Calculated properties

Task: estimate the DFT (PBEsol) result for rubidium lead iodide (RbPb2I5) in I4/mcm (at 6 gigapascals).
Answer: unit cell dimension a 8.411 Å, unit cell dimension c 14.06 Å, D_calc 7.576 g/cm^3, average distance from each atom to its closest neighbor 3.168 Å, shortest I–neighbor distance in the first coordination shell 3.109 Å and maximum distance from I to its first-shell neighbors 3.193 Å

Task: estimate the DFT-LDA result for ordered WS0.75Se1.25 in Cm (remark: doubtful).
Answer: average electron effective mass 0.47 m_e

Q: What does PBE+D3(BJ) give for Ga3Al3As2PSb3 in P31c (remark: doubtful: it includes the strain energy of another functional's geometry)?
A: The relative energy taking the P31m atomic ordering with 67% unlike-species pairs as zero is 1.040 meV/atom.

Q: What does PBE+D3(BJ) give for Ga4TeSe3 in P3m1 (+1% biaxial strain in the (0001) plane)?
A: The volume per atom is 26.2 Å3/atom.

Q: What does DFT-LDA give for titanium sulfide (TiS2) in P-3m1 (cell parameters taken from SnS2)?
A: The theoretical direct gap E_g,dir is 0.192 eV.

Q: What does DFT (PBE) give for Si2CGe in Cm (under uniaxial strain of +1% in the [100] direction)?
A: The unit cell dimension a is 11.06 Å, the unit cell dimension b is 3.109 Å, the unit cell dimension c is 11.23 Å, the D_calc is 3.909 g/cm^3, the average distance from each atom to its closest neighbor is 2.077 Å and the shortest Si–neighbor distance in the first coordination shell is 1.902 Å.

Task: estimate the vdW-DF-cx+U result for löllingite (FeAs2).
Answer: volume per atom 14.9 Å3/atom
In the lab, it shows a volume of 15.24 Å³/atom (diffraction).

Task: estimate the DFT (PBE) result for rutile VO2.
Answer: N(E) within ~0.2 eV of E_F 0.511 states/eV per atom, spin polarization near the Fermi level 96.82 % and largest single-site spin moment (m_max) 1.046 μB

Task: estimate the PBE+D3(BJ) result for Au2Ga2SSe3 in P3m1.
Answer: volume per atom 25.2 Å3/atom

Task: estimate the PET-OMAD-S (machine-learned potential) result for Zr2GeSiTe8 in Pmmm (remark: without LO-TO splitting).
Answer: highest Γ-point phonon frequency 233 cm-1

Q: What does DFT (PBE) give for In4Te2SeS in Cm (ε_biax = -2.25% in the (100) plane)?
A: The volume per atom is 30.4 Å3/atom.

Task: estimate the PET-OMAD-S (machine-learned potential) result for hafnium zirconium carbide (Hf5Zr2C7) in C2/m (ε_biax = -1% in the (100) plane).
Answer: E_strain 3.435 meV/atom and average in-plane normal stress (+ tensile, − compressive) -4.551 GPa